When LaN (Fm-3m) is measured, the Debye temperature is 300 K (B1, calorimetric, computed per mole of metal atoms only, low-temperature specific heat). Calculations on B1 lanthanum nitride with PET-OMat-S (machine-learned potential) yield a polycrystalline longitudinal elastic wave velocity vl of 5.492 km s⁻¹, a S-wave velocity of the polycrystalline material of 3.094 km s⁻¹ and an elastic-constant Debye temperature TD of 386.2 K.
Experimentally, Co (Fm-3m) has a Debye temperature of 410 K (cubic). Experimentally, Co (P63/mmc) has a longitudinal speed of sound of 5.827 km/s (298 K) and a transverse speed of sound of 3000 m/s. Calculations on β-cobalt with PET-OMat-S (machine-learned potential) yield a polycrystalline longitudinal elastic wave velocity vl of 5.757 km s⁻¹, a S-wave velocity of the polycrystalline material of 3.287 km s⁻¹ and an elastic-constant Debye temperature TD of 491.0 K.
Calculations on ordered Ga0.5Al0.5Ru in Fm-3m, no. 225 (on the lattice of GaNi2Al) with PET-OMat-S (machine-learned potential) yield a polycrystalline longitudinal elastic wave velocity vl of 7.276 km s⁻¹, a S-wave velocity of the polycrystalline material of 3.774 km s⁻¹ and an elastic-constant Debye temperature TD of 547.1 K.
With PET-OMat-S (machine-learned potential), we obtain for Hf3Ge in Pm-3n a polycrystalline longitudinal elastic wave velocity vl of 3.630 km s⁻¹, a S-wave velocity of the polycrystalline material of 1.875 km s⁻¹ and an elastic-constant Debye temperature TD of 229.9 K.
Experimentally, unstrained AlP (F-43m) has a Debye temperature of 687 K (300 K). With MACE-MPA-0 (machine-learned potential), we obtain for AlP (aluminum phosphide) in Pa-3, no. 205 (on the lattice of AlAs) a polycrystalline longitudinal elastic wave velocity vl of 6.770 km s⁻¹, a S-wave velocity of the polycrystalline material of 4.153 km s⁻¹ and an elastic-constant Debye temperature TD of 488.4 K.
Calculations on TaW in Cmmm, no. 65 with PBE yield a polycrystalline longitudinal elastic wave velocity vl of 4.418 km s⁻¹, a S-wave velocity of the polycrystalline material of 2.053 km s⁻¹ and an elastic-constant Debye temperature TD of 267.4 K.
As measured, unstrained KMgF3 (cubic perovskite, Pm-3m) has a longitudinal speed of sound of 6.683 km/s (298 K, Hill average of single-crystal elastic constants, ultrasonic pulse) and a Debye temperature of 556.5 K (293 K, from elastic constants, from room-temperature elastic constants, Hill average, ultrasonic pulse). As measured, unstrained KMgF3 (perovskite, Pm-3m) has a transverse speed of sound of 3.938 km/s (single crystal, 298 K, Hill average of single-crystal constants, ultrasonic pulse). With PBE, we obtain for KMgF3 (potassium magnesium fluoride) in Pm-3m, no. 221 (on the lattice of KMnF3) a polycrystalline longitudinal elastic wave velocity vl of 5.285 km s⁻¹, a S-wave velocity of the polycrystalline material of 3.299 km s⁻¹ and an elastic-constant Debye temperature TD of 437.0 K.
Calculations on La3Au3As4 in I-43d, no. 220 with MACE-MPA-0 (machine-learned potential) yield a polycrystalline longitudinal elastic wave velocity vl of 3.418 km s⁻¹, a S-wave velocity of the polycrystalline material of 1.653 km s⁻¹ and an elastic-constant Debye temperature TD of 191.0 K.
Calculations on FeAu3 in Pm-3m with PET-OMat-S (machine-learned potential) (remark: not the ground state) yield a polycrystalline longitudinal elastic wave velocity vl of 3.039 km s⁻¹, a S-wave velocity of the polycrystalline material of 0.868 km s⁻¹ and an elastic-constant Debye temperature TD of 115.0 K.
Calculations on LiIn3 in Pm-3m, no. 221 with PET-OMAD-S (machine-learned potential) yield a polycrystalline longitudinal elastic wave velocity vl of 2.996 km s⁻¹, a S-wave velocity of the polycrystalline material of 1.474 km s⁻¹ and an elastic-constant Debye temperature TD of 174.9 K.
With MACE-MPA-0 (machine-learned potential), we obtain for Li6CdCl8 in Fm-3m a polycrystalline longitudinal elastic wave velocity vl of 4.686 km s⁻¹, a S-wave velocity of the polycrystalline material of 2.652 km s⁻¹ and an elastic-constant Debye temperature TD of 328.6 K.
Calculations on antiperovskite Ti3InC in Pm-3m, no. 221 with MACE-MPA-0 (machine-learned potential) yield a polycrystalline longitudinal elastic wave velocity vl of 6.147 km s⁻¹, a S-wave velocity of the polycrystalline material of 3.589 km s⁻¹ and an elastic-constant Debye temperature TD of 479.4 K.
Calculations on L10 CoNi with r2SCAN yield a polycrystalline longitudinal elastic wave velocity vl of 6.131 km s⁻¹, a S-wave velocity of the polycrystalline material of 3.162 km s⁻¹ and an elastic-constant Debye temperature TD of 479.5 K.
Calculations on Cu3Au-type PdAu3 with PET-OMat-S (machine-learned potential) yield a polycrystalline longitudinal elastic wave velocity vl of 3.215 km s⁻¹, a S-wave velocity of the polycrystalline material of 1.168 km s⁻¹ and an elastic-constant Debye temperature TD of 153.0 K.
Calculations on Rb2Te in Fm-3m with PET-OMat-S (machine-learned potential) yield a polycrystalline longitudinal elastic wave velocity vl of 2.478 km s⁻¹, a S-wave velocity of the polycrystalline material of 1.339 km s⁻¹ and an elastic-constant Debye temperature TD of 118.4 K.
With r2SCAN, we obtain for IrSi (iridium monosilicide) in P2_13, no. 198 a polycrystalline longitudinal elastic wave velocity vl of 5.372 km s⁻¹, a S-wave velocity of the polycrystalline material of 2.627 km s⁻¹ and an elastic-constant Debye temperature TD of 370.6 K.
Experiment gives MnTe (hexagonal, P63/mmc) a longitudinal speed of sound of 3.32 km/s (306 K, in 40 kOe magnetic field), a transverse speed of sound of 1.73 km/s (321 K, in 40 kOe magnetic field) and a Debye temperature of 160 K. With MACE-MPA-0 (machine-learned potential), we obtain for MnTe (manganese telluride) in Fm-3m, no. 225 (remark: not the ground state) a polycrystalline longitudinal elastic wave velocity vl of 3.571 km s⁻¹, a S-wave velocity of the polycrystalline material of 2.037 km s⁻¹ and an elastic-constant Debye temperature TD of 232.8 K.
Calculations on BaSrPb2O6 in Fm-3m, no. 225 with PBEsol (remark: doubtful) yield a polycrystalline longitudinal elastic wave velocity vl of 5.079 km s⁻¹, a S-wave velocity of the polycrystalline material of 2.822 km s⁻¹ and an elastic-constant Debye temperature TD of 375.3 K.
Measurements on NbC (Fm-3m) find a Debye temperature of 761 K (calorimetric, per gram-atom basis, average or preferred value, low-temperature heat capacity). With MACE-MPA-0 (machine-learned potential), we obtain for rock-salt niobium carbide in Fm-3m, no. 225 a polycrystalline longitudinal elastic wave velocity vl of 8.639 km s⁻¹, a S-wave velocity of the polycrystalline material of 4.806 km s⁻¹ and an elastic-constant Debye temperature TD of 707.9 K.
With PET-OMat-S (machine-learned potential), we obtain for SiMo in Pm-3m, no. 221 a polycrystalline longitudinal elastic wave velocity vl of 6.133 km s⁻¹, a S-wave velocity of the polycrystalline material of 2.874 km s⁻¹ and an elastic-constant Debye temperature TD of 398.6 K.
Measurements on WO3 (phase not stated) find a Debye temperature of 380 K (1 to 55 K, calorimetric, heat capacity). Calculations on WO3 (tungsten trioxide) in Pm-3m, no. 221 with PET-MAD-S 1.6 (machine-learned potential) yield a polycrystalline longitudinal elastic wave velocity vl of 7.329 km s⁻¹, a S-wave velocity of the polycrystalline material of 4.098 km s⁻¹ and an elastic-constant Debye temperature TD of 568.0 K.
In experiments on Au (Fm-3m), the longitudinal speed of sound is 3240 m/s (293 K, hard-drawn), the transverse speed of sound is 1.2 km/s (approximate) and the Debye temperature is 178 K (fcc, 298 K, calorimetric). Calculations on Au (gold) in Fm-3m, no. 225 with SevenNet-l3i5 (machine-learned potential) yield a polycrystalline longitudinal elastic wave velocity vl of 2.905 km s⁻¹, a S-wave velocity of the polycrystalline material of 0.739 km s⁻¹ and an elastic-constant Debye temperature TD of 95.61 K.
Calculations on NaCu3HfSe4 in P-43m, no. 215 with MACE-MPA-0 (machine-learned potential) yield a polycrystalline longitudinal elastic wave velocity vl of 3.296 km s⁻¹, a S-wave velocity of the polycrystalline material of 1.521 km s⁻¹ and an elastic-constant Debye temperature TD of 176.3 K.
In experiments on S (α, orthorhombic, Fddd), the Debye temperature is 527 K (298 K). Calculations on S (sulfur) in P3_221, no. 154 with PBEsol (remark: doubtful) yield a polycrystalline longitudinal elastic wave velocity vl of 3.227 km s⁻¹, a S-wave velocity of the polycrystalline material of 1.832 km s⁻¹ and an elastic-constant Debye temperature TD of 209.8 K.